We ran r2SCAN+U on TiFeF6 [P-1, no. 2] and found that its max. atomic moment is 3.48 Bohr magnetons, its saturation magnetic polarisation Js is 0.00 T and its energy advantage of parallel spin alignment over the best alternative arrangement is 0.0 meV per magnetic atom.

We ran r2SCAN on BeHBO3 [P21] and found that its net spin moment is 0.00 μB per atom.

We ran r2SCAN, from the elastic constants on Pa2RbCsSe6 [Fm-3m, no. 225] and found that its polycrystalline longitudinal sound velocity is 4.07 km s⁻¹, its transverse elastic wave velocity vt of the polycrystalline material is 2.24 km s⁻¹ and its Debye temperature (TD) derived from the elastic tensor is 223 K.

When RbGe3As3 [Cmc21, no. 36] is calculated with r2SCAN, the K0 is 22 GPa.

We ran r2SCAN on MgGeP2 [I-42d] and found that its density ρ is 2.99 g/cm3, its energy above the convex hull of competing phases is 4 meV/atom and its cohesive energy of the solid is 3.49 eV/atom. In experiments on MgGeP2 (sphalerite, F-43m), the density is 2.92 g/cm³ (298 K, X-ray).

We ran r2SCAN+rVV10 on TlRbBr3 [P4/mmm, no. 123] and found that its density ρ is 5.15 g/cm3, its energy above the convex hull of competing phases is 99 meV/atom and its cohesive energy of the solid is 2.68 eV/atom.

We ran PBE on RbCr2BrCl4 [P4/mmm] and found that its calculated energy band gap is 0.99 eV.

When lithium hexafluorophosphate [R3, no. 146] is calculated with r2SCAN, the heat of formation is -2.95 eV/atom. In experiments on LiPF6 (R-3), the formation enthalpy is -2296 kJ/mol, or -2.975 eV/atom (298.15 K).

When RbSb2O5F [I-4m2, no. 119] is calculated with HSE06, the calculated minimum direct energy gap is 3.32 eV.

We ran r2SCAN on CrNaON [Pna21, no. 33] and found that its V/N is 13.2 Å³/atom.

We ran PBEsol on Sc2Ti3CH2 [R-3m] and found that its density ρ is 3.83 g/cm3 and its total DOS at the Fermi energy is 0.77 per eV per atom.

We ran r2SCAN on Hg4Cu2Sc3 [P-6, no. 174] and found that its density ρ is 10.32 g/cm3, its cohesive energy of the solid is 2.75 eV/atom and its total DOS at the Fermi energy is 0.54 per eV per atom.